Calculated properties

- triclinic Bi4 Mg1 O8 (space group P-1), under biaxial strain of +2% in the (001) plane: DFT (PBEsol) (remark: without LO-TO splitting) top zone-centre optical mode 517 cm⁻¹
- tetragonal Ag1 Al3 As2 Te2 (space group P-4m2): PET-OMAD-S (machine-learned potential) (remark: without LO-TO splitting) top zone-centre optical mode 364 cm⁻¹
- tetragonal Ba1 Cu1 Sn3 (space group I4mm), under biaxial strain of +1% in the (100) plane: HSE06 hybrid DFT (remark: without LO-TO splitting) top zone-centre optical mode 164 cm⁻¹
- trigonal Pt2 S8 Se2 Sn3 (space group P3m1), -1% [11-20] uniaxial strain: rVV10 (remark: without LO-TO splitting) top zone-centre optical mode 333 cm⁻¹
- monoclinic Ba3 Sb4 Zn2 (space group C2/m): HSE06 hybrid DFT (remark: without LO-TO splitting) top zone-centre optical mode 186 cm⁻¹
- orthorhombic Mo1 Ta1 W2 (space group Immm), at p = 4 GPa: PET-OMAD-S (machine-learned potential) (remark: without LO-TO splitting) top zone-centre optical mode 256 cm⁻¹
- hexagonal Ni3In, -0.8% [1-100] uniaxial strain: PET-OMat-S (machine-learned potential) (remark: without LO-TO splitting) top zone-centre optical mode 259 cm⁻¹
- orthorhombic Hf1 Sn2 (space group Cmcm), under biaxial strain of -1.5% in the (001) plane: MACE-MPA-0 (machine-learned potential) (remark: without LO-TO splitting) top zone-centre optical mode 179 cm⁻¹
- tetragonal Cs2 I4 Se1 (space group I4/mmm), under biaxial strain of -1.2% in the (001) plane: r²SCAN+D3(BJ) (remark: without LO-TO splitting) top zone-centre optical mode 140 cm⁻¹
- beta-HgS (space group F-43m): DFT (PBEsol) (remark: without LO-TO splitting) top zone-centre optical mode 176 cm⁻¹ [expt.: HgS (F-43m): highest zone-centre phonon 177 cm⁻¹ (film, optical spectra)]
- tetragonal Ag2 Al1 Ga1 S4 (space group I-4): DFT (PBEsol) (remark: without LO-TO splitting) top zone-centre optical mode 425 cm⁻¹
- orthorhombic C1 Hf1 N2 Nb3 (space group Imm2): MACE-MPA-0 (machine-learned potential) (remark: without LO-TO splitting) top zone-centre optical mode 558 cm⁻¹
- rhombohedral Ba2 Bi1 O6 Os1 (space group R-3): SevenNet-l3i5+D3(BJ) (machine-learned potential) (remark: not the ground state; without LO-TO splitting) top zone-centre optical mode 708 cm⁻¹
- monoclinic Cd4 S1 Se2 Te1 (space group Pm): PET-OMat-S (machine-learned potential) (remark: without LO-TO splitting) top zone-centre optical mode 239 cm⁻¹
- Zn2Al3 (space group R-3m): BLYP (remark: without LO-TO splitting) top zone-centre optical mode 230 cm⁻¹
- orthorhombic K2 Mg1 Na2 P4 Zn3 (space group Fmm2): r2SCAN meta-GGA (remark: without LO-TO splitting) top zone-centre optical mode 342 cm⁻¹
- Rh3Ir (space group Pm-3m), +3% uniaxial strain along [001], other dimensions held: PET-OMat-S (machine-learned potential) (remark: without LO-TO splitting) top zone-centre optical mode 200 cm⁻¹
- cubic Co4 Ir1 Sc1 (space group F-43m): r2SCAN meta-GGA (remark: without LO-TO splitting) top zone-centre optical mode 335 cm⁻¹
- rhombohedral Mo2 Ti3 (space group R-3m): HISS (remark: without LO-TO splitting) top zone-centre optical mode 278 cm⁻¹
- ScZn2GaAl (space group Imm2): DFT (PBEsol) (remark: without LO-TO splitting) top zone-centre optical mode 301 cm⁻¹
- tetragonal Ba1 F1 Se2 Y1 (space group P4/mmm): DFT (PBEsol) (remark: without LO-TO splitting) top zone-centre optical mode 431 cm⁻¹
- BaHfP2O8 (space group P-3m1): SevenNet-0+D3(BJ) (machine-learned potential) (remark: without LO-TO splitting) top zone-centre optical mode 1151 cm⁻¹
- trigonal Ge1 Pb2 Sn1 (space group P3m1), under biaxial strain of -0.8% in the (0001) plane: DFT (PBEsol) (remark: without LO-TO splitting) top zone-centre optical mode 177 cm⁻¹
- cubic Rh7 W1 (space group Fm-3m): GFN1-xTB (tight binding) (remark: without LO-TO splitting) top zone-centre optical mode 220 cm⁻¹